* zirconium(III) nitride (space group Immm): PBEsol average volume per atom 12 A^3/atom; vs experimental value: ZrN (Fm-3m): volume 11.99 Å³/atom (diffraction)